DFT results

Compound, Symmetry, Case, Functional, Remark, Result, experiment
amorphous Ga-Zn oxide (Ga:Zn = 1:5), -, "O atom (neighbours Ga at 1.85 Å (which has 3 O), Ga at 1.93 Å (5 O), Zn at 2.10 Å (4 O), Zn at 2.20 Å (4 O); 2.34 Å from the defect) at an O vacancy holding one H (charge 0; as H on metal; the missing O was bonded to 1 Ga and 3 Zn; nearest metals Ga at 1.7 Å, Zn at 2.1 Å, Zn at 2.1 Å, Zn at 2.5 Å and Ga at 3.2 Å)", HSE06 on r2SCAN geometries, not checked against measurements; a learned potential made the glass; this form is never the stable one in HSE06, ¹⁷O Fermi contact term -59.8 MHz; oxygen-17 principal hyperfine parameter A of smallest magnitude -46.5 MHz; oxygen-17 principal hyperfine parameter A of intermediate magnitude -46.9 MHz; ¹⁷O hyperfine tensor eigenvalue of greatest magnitude -86.1 MHz, -
BaTiO₃ perovskite, -, "(110) film at -2% biaxial strain, space group Amm2", r2SCAN+rVV10, not checked against measurements, strain energy with respect to the stress-free structure 45.0 meV per formula unit; mean biaxial stress (negative if compressive) -6.4 GPa, -
a-InGaZnO₄, -, "O atom (bonded to 1 In, 1 Ga and 2 Zn; to 2 In, 1 Ga and 1 Zn without the defect; 3.90 Å from the defect) at an O vacancy holding two H (charge +2; as one H on metal and a hydroxyl; the missing O was bonded to 3 In; nearest metals In at 2.0 Å, In at 2.1 Å, In at 2.3 Å, Zn at 3.1 Å and In at 3.2 Å)", r2SCAN, "not checked against measurements; a learned potential made the glass; without the cell's charged background, about 0.2 eV higher per unit of positive charge; with the core hole its sign may differ", "O 1s binding energy shift in the initial-state approximation, relative to the O mean in the pristine film 0.04 eV; initial-state oxygen 1s core-electron binding energy minus that of the same atom without the defect 0.00 eV", -
clean C54-TiSi₂(001), -, "surface Ti atom (bonded to 7 Si, and to Ga of the adsorbate; level with the adsorbate-free surface's top heavy atom) beside reacted GaEt3 (split into C4H10Ga (on Si and Ti) and C2H5 (on Si and Ti)), coverage 0.64 per nm²", PBEsol ΔSCF on r2SCAN+rVV10 geometries, "its lab check passed, but had no case like this; the thin slab distorts; the surface is metastable, as it has a lower form; other products may be lower", Ti 2p3/2 BE shift from the substrate signal 0.57 eV, -
Ir(O₂CH)₂(g) dissociating to Ir(O₂CH)(g) and O₂CH(g), -, -, ωB97M-V//ωB97X-D3(BJ), not checked against measurements; a ground state's spin is unsure, ΔE_diss(0 K) 5.05 eV, -
gaseous trifluoroacetic acid (CF3COOH), -, "O atom (bonded to H and C), isolated molecule", PBEsol ΔSCF on r2SCAN+rVV10 geometries, -, O 1s core-electron binding energy (CEBE) relative to vacuum after calibration to a single measured line 541.32 eV; ΔEB(O 1s) relative to O bound to 2 H in H₂O(g) 1.42 eV, -
atomic O adsorbed on α-quartz SiO2(0001) with 9.7 geminal silanols per nm², -, "coverage 0.70 per nm², reacted: O2H (with OH from the surface, on Si)", RPBE-D3//r2SCAN+rVV10, the same calculation in r2SCAN+rVV10 missed its lab check; other products may be lower, "ΔE_ads, reactive, from the gas phase (exothermic < 0) -1.51 eV", -
"slab model of the tetragonal HfO₂ (001) surface (P42/nmc, free-standing, 6 cation layers)", -, "indexed on a 3.6 × 3.6 × 5.2 Å cell, with 2 H2O taken up on each face per 25 Å² cell", r2SCAN+rVV10, "not checked against measurements; the film left that phase as it relaxed, and what it became depends on the search; sensitive to the arrangement of H", percentage change from bulk in the separation of cation layers 1 and 2 (labelled from the surface whose vacuum level is higher) 3.1 %; percentage change from bulk in the separation of cation layers 2 and 3 (labelled from the surface whose vacuum level is higher) 2.8 %; percentage change from bulk in the separation of cation layers 3 and 4 (labelled from the surface whose vacuum level is higher) 2.8 %; percentage change from bulk in the separation of cation layers 4 and 5 (labelled from the surface whose vacuum level is higher) 2.9 %; percentage change from bulk in the separation of cation layers 5 and 6 (labelled from the surface whose vacuum level is higher) 3.1 %, -
the reaction TaCl5* + SiH3* → TaCl4* + SiH3Cl* on Si-terminated TaSi2(10-12), -, -, harmonic transition-state theory on optB88-vdW//rev-vdW-DF2, "the same calculation in rev-vdW-DF2 missed its lab check on barriers; the barrier may be far too high, as the path may not begin at the reactant's lowest pose; further bonds break past the saddle", "log10 k_fwd (s⁻¹ per site, unit coverages) at 200 °C 3.0; log10 k_fwd (s⁻¹ per site, unit coverages) at 300 °C 4.8; log10 k_fwd (s⁻¹ per site, unit coverages) at 400 °C 6.0; log10 of the reverse rate constant in s⁻¹ at 300 °C, per site at unit coverages 5.9", -
CH₃NC(CH₃)N* → CH₃C(N)NCH₂* + H* on Cu(111), -, -, RPBE//rev-vdW-DF2, not checked against measurements, "reaction energy E_rxn, non-interacting separate adsorbates 0.90 eV", -
acac ligand fragmentation (acac* → CH₃C(O)CC(CH₃)O* + H*) on Mo(110), -, acac: acetylacetonate, r2SCAN+rVV10//rev-vdW-DF2, the same calculation in rev-vdW-DF2 missed its lab check, "forward barrier Ea,fwd, referenced to the adsorbed reactant 0.42 eV", -
Cu3Au-type VIr₃, -, r2SCAN structure, r2SCAN, -, ρ₀λ figure of merit in the constant-mean-free-path approximation 10.7 ×10⁻¹⁶ Ω m², -
reaction ClO₂F(g) → ClO₂(g) + F(g), -, -, r2SCAN-D4//ωB97X-D3(BJ), not checked against measurements, ΔE_diss(0 K) 2.22 eV, -
monoclinic ZrO₂, -, "interstitial hydrogen paired with interstitial hydrogen, charge 0, C1 symmetry, atom: one of the defect's two H, with 1 H and 1 Zr as neighbours", r2SCAN, -, on-site force constant along the stiffest axis (all other atoms fixed) 35.5 eV/Å²; intermediate principal value of the onsite force-constant tensor Φii (all other atoms clamped) 3.92 eV/Å²; smallest eigenvalue of the on-site force-constant matrix with all other atoms held fixed 0.76 eV/Å²; harmonic zero-point energy difference (H minus D) 71 meV, -
gaseous AlMe(SiH3)⁻, -, "singlet, anion of: methyl(silyl)aluminium", ωB97X-D3(BJ), -, distance between Al and C 2.049 Å; distance between Al and Si 2.575 Å; C–Al–Si valence angle 91 °, -
single Ni_Si defect 1.9 Å beneath the Si-terminated PtSi(011) surface, -, axes b < a < c, r2SCAN+rVV10 on rescaled rev-vdW-DF2 geometries, "the same calculation in rev-vdW-DF2 missed its lab check on pure metals; metastable, as a structure with a displaced host atom lies lower", "E_sub (Ni replacing Si, vs. solid Si and FM solid Ni) 1.11 eV; segregation energy relative to the equivalent site 5.1 Å below the surface (negative if this site is favored) 0.10 eV", -
bare TiN(100) slab, -, "reaction MoO2Cl2 → MoO2Cl2* (between the inhibitors) at a full inhibitor layer of pivalic acid (bound by tBuCOOH → C5H9O2* + ½ H2; 3.9 per nm²), less one molecule per cell,, 1.78 nm² cell", rev-vdW-DF2//r2SCAN+rVV10, not checked against measurements, "reaction energy before product desorption, relative to the separated reactants -2.37 eV", -
zinc blende GaAs, -, "arsenic on the gallium site paired with a vacancy on the gallium sublattice, in its lowest form at each charge", HSE06, -, "(-1/-2) charge transition level above the VBM at -1.5% hydrostatic volume change 1.256 eV; ε(-1/-2) − E_VBM at -2% (001) biaxial strain, lowest-energy orientation 1.180 eV; defect level E(-1/-2) − Ev in the most stable orientation, uniaxially stressed along [110] to -1% strain 1.174 eV; defect level E(-1/-2) − Ev in the most stable orientation, uniaxially stressed along [110] to +1% strain 1.174 eV", -
reaction RuCp2* → Ru(cyclo[CCHCHCHCH])(Cp)* + H* on Ru(0001) precovered with 10.1 O per nm², -, 1.59 nm² cell, rev-vdW-DF2, "this method missed its lab check on clean surfaces' barriers; includes a transfer of charge that depends on the cell, and is probably overstated; the barrier may be too low, as DFT didn't follow the whole path", "forward barrier Ea,fwd, referenced to the adsorbed reactant 0.13 eV", -
Ta(CH₃)₂(NH₃)Cl₂(ads) → Ta(CH₃)₂Cl₂(ads) + NH₃(ads) on ε-TaN(101̄1) (N termination), -, -, rev-vdW-DF2, "a stray imaginary mode, so a lower structure may lie near", breaking Ta-N bond distance at the TS 3.23 Å; modulus of the imaginary harmonic frequency of the transition structure on a rigid slab 158 cm-1; transition-state net Bader charge of the adsorbate -0.49 e; ZPE difference between transition state and initial state -0.07 eV, -
layered hexagonal (held flat) AlN with Zn on 8.33% of the cation sites and Ta on 4.17% of the cation sites, -, "stress-free, one quasi-random Al42Zn4Ta2N48 cell", r2SCAN+rVV10, -, volume per cation site 19.99 Å3; c/a ratio 1.268, -
aqueous cleavage of the Si-C bond of Si(OH)3-CH2SiH3 (a cluster model of SiC or SiCO) by two HF, -, "3 further explicit waters, etchant at 1 mol/L, its parts already together, associative path", PBE0-D3(BJ)/SMD//B3LYP-D4, this method missed its lab check, "G(reactant complex) − G(separated reactants) at 25 °C 17.3 kJ/mol; free energy of the Si–F bond-forming transition state TS1 relative to the isolated reactants at 25 °C 66.8 kJ/mol; free energy of the adduct intermediate relative to the isolated reactants at 25 °C 58.3 kJ/mol; Gibbs energy of the Si–C cleavage/H-transfer transition state (TS2) at 25 °C measured from the reactants at infinite separation 162.8 kJ/mol; G_rel of the product complex (25 °C, reference: infinitely separated reactants) -72.7 kJ/mol", -
MoSi2-type Au₂Al, -, r2SCAN structure, r2SCAN + spin-orbit coupling + Boltzmann transport with a constant mean free path, the same calculation in r2SCAN missed its lab check; the lattice has imaginary phonons at 295 K in one or more functionals, apparent charge-carrier density from the modulus of the mean Hall constant at 295 K 3.45 ×10²² cm⁻³; Hall mobility at 295 K normalized to a 1 nm mean free path 1.60 cm² V⁻¹ s⁻¹, -
CrB-type VB, "Cmcm, no. 63", -, PBEsol, -, a 3.0145 Å; cell length b 7.9705 Å; c-axis length 2.9473 Å, "a = 3.1, b = 8.17, c = 2.98 Å (diffraction, on the paper's own axes)"
"SiMe3(NEt2) adsorbed on Si(100)-(2×1), with one Cl on each dimer atom", -, "coverage 0.85 per nm², intact", r2SCAN+rVV10, "the gap nearly closes, so it's sensitive to the cell and method", adsorption-induced deformation energy of the surface 0.00 eV; adsorbate preparation energy 0.00 eV; ΔE_int of the deformed adsorbate and slab -0.51 eV; nonlocal correlation contribution to the adsorption energy (dispersion) -0.38 eV, -
Ga vacancy near the interface of Al2O3 on GaN(0001), -, "6.1 Å into the GaN from interface 1, the Ga face, (0001), of GaN against Al2O3, at a site bonded to 4 N", TASK, one site in one model; the same calculation in HSE06 missed its lab check, effective U for charge state -1 0.41 eV; effective U for charge state -2 0.41 eV, -
the gas-phase dissociative ionization e⁻ + SnMe → Sn⁺ + CH3 + 2 e⁻, -, -, ωB97M-V//ωB97X-D3(BJ), not checked against measurements, thermochemical reaction threshold ΔE(0 K) 9.30 eV, -
wurtzite-type ZnO with cadmium substituted on 25% of the cation sites, -, "(0001) film at -2% biaxial strain, one quasi-random Zn36Cd12O48 cell", LDA, "the same calculation in r2SCAN+rVV10 missed its lab check; the gap is narrow, which makes responses unsure", "ordinary component of the high-frequency dielectric tensor, E ⊥ c 6.67; high-frequency dielectric constant parallel to the c axis 6.51", -
"ZrO₂:(Sc,F) in the polar Pca2₁ phase, 3.12% cation-site Sc and 1.56% anion-site F", -, "stress-free, one quasi-random Zr31ScO63F cell", r2SCAN, not checked against measurements, "Hill bulk modulus, BH 204 GPa; Hill shear modulus, GH 106 GPa", -
wurtzite-type Al₀.₇₅Sc₀.₂₅N with lanthanum substituted on 4.17% of the cation sites, -, "stress-free, one quasi-random Al34Sc12La2N48 cell, uniform polarization reversal through the layered hexagonal structure", r2SCAN, the same calculation in r2SCAN+rVV10 missed its lab check; real films switch at far lower fields, "intrinsic coercive field from the maximum slope of the switching path, forward 22.0 MV/cm; backward intrinsic coercive field (maximum-slope estimate from the switching path) 21.6 MV/cm", -
MoSi₂, "I4/mmm, no. 139", "freestanding [100]-oriented nanowire, 1.06 nm in diameter,, 21 atoms per repeat, as Mo7Si14", r2SCAN, "magnetic here, unlike the bulk, perhaps spuriously", average relaxation-induced bond strain with respect to the ideal as-cut geometry -1.6 %; largest center-to-center distance between atoms across the nanowire 10.1 Å, -
(010)-oriented monoclinic HfO₂ between (110)-oriented molybdenum electrodes with an additional 5.6 oxygen atoms per square nanometre, -, mean line of the regular O atoms 3 to 5.5 Å from the metal in the monoclinic HfO2(010) in a stack, PBEsol ΔSCF on r2SCAN geometries, one small model of the interface; the oxide's binding energies are probably too high, O 1s core-level binding energy referenced to EF and calibrated against one experimental peak 531.17 eV, -